Simulation summary

## Nb$_{2}$TaMo in Pmmm, No. 47, in the Nb$_{2}$WMo lattice
vdW-DF2 results
remark: without LO-TO splitting
highest phonon wavenumber at q = 0 (without LO–TO splitting): 233 cm-1

## Hf$_{2}$InAlC in P4/mmm, No. 123
HSE06 results
remark: doubtful: it includes the strain energy of another functional's geometry
ΔH$_{f}$: -0.31 eV/atom

## epsilon1-Cu3Ge in Pmmn, -1.5% biaxial strain in the (001) plane
r2SCAN+SOC results
density of states N(E) averaged over approximately E$_{F}$ ± 0.2 eV: 0.269 states/eV per atom
strain energy: 3.271 meV/atom
⟨σ$_{∥}$⟩ (tension positive): -2.819 GPa

## TaNbPd in P4/nmm
PBEsol results
electrical resistivity at 300 K: 19.1 μΩ cm

## Sr2Ru4Si2AsP in Amm2, -3% uniaxial strain along [010], other dimensions held
r2SCAN+D3(BJ) results
density of states N(E) averaged over approximately E$_{F}$ ± 0.2 eV: 0.447 states/eV per atom
strain energy: 15.13 meV/atom
uniaxial stress (+ tensile, − compressive): -9.322 GPa

## Cu$_{2}$CdSiSTe$_{2}$Se in Cm, No. 8
PBEsol results
lowest zone-center optical phonon frequency (negative if imaginary): 41.23 cm-1

## SrMg5 in P6/mmm
PBEsol results
B$_{0}$: 31 GPa

## Ba$_{2}$TiNbO$_{6}$ in Fm$\bar{3}$m, No. 225, P = 4 GPa
r2SCAN results
electrical resistivity at 300 K: 16.3 μΩ cm

## MgCdHg2S4 in I-42m
LDA results
calculated band-gap energy: 0.55 eV

## CuGaI4 in I-4, at 1.5 GPa
PBEsol+D3(BJ) results
volume: 30.2 Å³ per atom
measured: CuGaI4 (I-4) at ambient pressure: volume 35.91 Å³/atom (diffraction)

## Sr$_{2}$FeO$_{2}$Cl$_{2}$ in I4/mmm, No. 139
PBEsol results
density of states N(E) averaged over approximately E$_{F}$ ± 0.2 eV: 0.255 states/eV per atom
spin polarisation of the electronic states near the Fermi level: -68.41 %
G$_{Hill}$: 36.49 GPa
E$_{Hill}$: 92.10 GPa
elastic constant C$_{11}$: 147.8 GPa
elastic constant C$_{12}$: 75.88 GPa

## Sn$_{5}$Ge$_{4}$Si in Imm2, No. 44, P = 4 GPa
BLYP results
volume: 29.1 Å³ per atom

## TiMoPd in P4/nmm, No. 129, in the VMoPd lattice
optB88-vdW results
density of states N(E) averaged over approximately E$_{F}$ ± 0.2 eV: 0.612 states/eV per atom

## Cu$_{2}$Al$_{3}$ in P$\bar{3}$m1, No. 164, +1% [11$\bar{2}$0] uniaxial strain
HSE06 results
calculated band-gap energy: 0.00 eV

## K$_{3}$RbAu$_{2}$Sb$_{2}$ in Pm, No. 6
MACE-MPA-0 (machine-learned potential) results
remark: without LO-TO splitting
highest phonon wavenumber at q = 0 (without LO–TO splitting): 177 cm-1

## Mg5Pd in P4/mmm
MACE-MPA-0 (machine-learned potential) results
ΔH$_{f}$: -0.25 eV/atom